Q: What does DFT (LDA) give for ordered Cd0.5Zn2.5Sb2 [P-42m]?
A: The V/N is 24.7 Å³ per atom.

Task: estimate the DFT-PBE result for PdCo2NiO4 [P2/m] (-1.5% (100) biaxial strain).
Answer: unit-cell edge length a 4.963 Å, lattice constant b 2.801 Å, lattice parameter c 5.928 Å, calculated density 7.223 g/cm^3, average nearest-neighbor distance 1.875 Å and d_min(O–first shell) 1.849 Å

Task: estimate the rVV10 result for YScGa2N4 [R-3m].
Answer: m_e* 0.46 mₑ

Q: What does DFT-PBE give for Hf3GeO8 [P-42m] (keeping the Hf3ZrO8 lattice)?
A: The m_e* is 1.01 mₑ.

Q: What does DFT-PBE give for InAu7O4 [C2/m] (+2% biaxial strain in the (100) plane)?
A: The V/N is 19.6 Å³ per atom.

Task: estimate the DFT (LDA) result for ordered MoSe0.75Te1.25 [Pm] (P = 8 GPa) (remark: doubtful: the average over energy may be far from the value at the Fermi level itself, and can even change the other way).
Answer: DOS within ~0.4 eV of E_F 0.344 states/eV per atom

Q: What does DFT-PBEsol give for cuprite (copper(I) oxide)?
A: The unit-cell edge length a is 4.221 Å, the calculated density is 6.319 g/cm^3 and the average nearest-neighbor distance is 1.828 Å.
In the lab, it shows a = 4.26 Å (cubic) and a density of 6.14 g/cm³ (cuprite, from specific gravity).

Task: estimate the SevenNet-0 (machine-learned potential) result for Fe2Co3Ni [Cm] (remark: without LO-TO splitting).
Answer: ω_max(Γ) 255 cm^-1

Q: What does SCAN give for BaCaMn2O6 [P4/mmm] (remark: not the ground state)?
A: The maximum local spin moment is 2.610 Bohr magnetons.

Q: What does DFT-PBEsol give for antifluorite magnesium stannide?
A: The bulk modulus B is 44 GPa.
Experimentally, Mg2Sn (Fm-3m) has a bulk modulus of 41 GPa.

Q: What does MACE-MPA-0+D3(BJ) (machine-learned potential) give for MgSiSb2O8 [Amm2]?
A: The V/N is 12.5 Å³ per atom.

Task: estimate the RPBE result for Sc2PtPdBi2 [R3m].
Answer: ΔH_f -0.86 eV per atom

Task: estimate the DFT-PBE result for alpha-silicon nitride ((10-10) plane strained biaxially by -2.4%, remaining dimensions unchanged).
Answer: mean in-plane normal stress in the tension-positive convention -14.01 GPa

Q: What does DFT-PBE give for Mn6ZnSnC2 [P4/mmm]?
A: The DOS within ~0.2 eV of E_F is 0.754 states/eV per atom, the spin polarization near the Fermi level is -37.89 % and the maximum local spin moment is 1.708 Bohr magnetons.

Q: What does DFT (LDA) give for YMn2Al3 [P6/mmm]?
A: The DOS within ~0.4 eV of E_F is 0.958 states/eV per atom, the spin polarization near the Fermi level is -25.65 % and the maximum local spin moment is 2.128 Bohr magnetons.

Task: estimate the DFT (LDA) result for VAlO3 [R3c] (without spin polarization).
Answer: V/N 8.9 Å³ per atom

Task: estimate the r2SCAN+rVV10 result for MgCdCu2O4 [P4mm] (P = 2.5 GPa).
Answer: unit-cell edge length a 3.870 Å, lattice parameter c 6.376 Å, calculated density 5.700 g/cm^3, average nearest-neighbor distance 1.979 Å, d_min(Mg–first shell) 1.935 Å and maximum first-shell bond length around magnesium 1.935 Å

Task: estimate the DFT (LDA) result for Hf3RuN2 [Cc] (remark: doubtful: it includes the strain energy of another functional's geometry).
Answer: ΔH_f -1.15 eV per atom

Q: What does DFT-HSE06 give for ScCa2TaO6 [Pmm2]?
A: The calculated minimum direct band gap is 4.436 eV.

Q: What does PET-OMat-S (machine-learned potential) give for CdSe (cadmium selenide) [Fm-3m] (uniaxially strained by +1.2% along [111])?
A: The E_strain is 0.771 meV/atom and the axial stress under uniaxial loading (tensile positive) is 0.878 GPa.

Task: estimate the rVV10 result for MoSn4S10 [P-3m1] (P = 6 GPa).
Answer: relative change in volume ΔV/V_0 -10.82 %

Task: estimate the DFT (LDA) result for Sc2GeSiO7 [Cm] (P = 8 GPa).
Answer: calculated minimum direct band gap 4.691 eV

Q: What does DFT (LDA) give for Na2H2OS [Pm] (uniaxially strained by +0.8% along [001])?
A: The maximum first-shell bond length around oxygen is 0.979 Å and the average transverse strain is -0.280 %.

Task: estimate the DFT-PBEsol result for ordered CdS0.6Se0.4 [R3m] (-0.5% (11-20) biaxial strain).
Answer: V/N 25.9 Å³ per atom

Q: What does PBE+D3(BJ) give for demicheleite-(Br) (BiSBr) [Pnma] (+1.5% biaxial strain in the (100) plane)?
A: The calculated minimum direct band gap is 1.919 eV.
When BiSBr (Pnma) is measured, the smallest direct gap is 2.03 eV (film, photothermal deflection spectroscopy).

Task: estimate the DFT-r2SCAN result for AlInGa2O6 [P-3m1].
Answer: elastic constant C13 129.9 GPa, elastic constant C33 332.3 GPa, elastic constant C44 107.8 GPa, Poisson's ratio ν_H in the Hill approximation 0.330, longitudinal sound velocity v_l (polycrystalline) 7.337 km s⁻¹ and transverse sound velocity v_t of the polycrystalline aggregate 3.697 km s⁻¹

Task: estimate the DFT-PBEsol result for Pb2SnSe3 [Pmmm] (at 4.5 GPa).
Answer: maximum first-shell bond length around lead 3.152 Å and relative change in volume ΔV/V_0 -6.475 %

Task: estimate the HSE06@PBE result for orthorhombic LaInO3 [Pnma] (+1.5% uniaxial strain along [010], other dimensions held).
Answer: calculated VBM–CBM gap 3.92 eV

Q: What does B3LYP give for ordered Si0.625Ge0.375 [P-43m]?
A: The calculated VBM–CBM gap is 1.75 eV.

Task: estimate the RPBE result for Ca2LaRuO6 [R-3] (remark: not the ground state).
Answer: m_e* 0.91 mₑ

Task: estimate the DFT-PBE result for Fe3Co5 [Pmm2] (uniaxially strained by -1.5% along [001]).
Answer: maximum first-shell bond length around iron 2.458 Å and average transverse strain 0.426 %

Q: What does DFT-PBEsol give for HfNbO4 [P-4m2]?
A: The V/N is 10.5 Å³ per atom.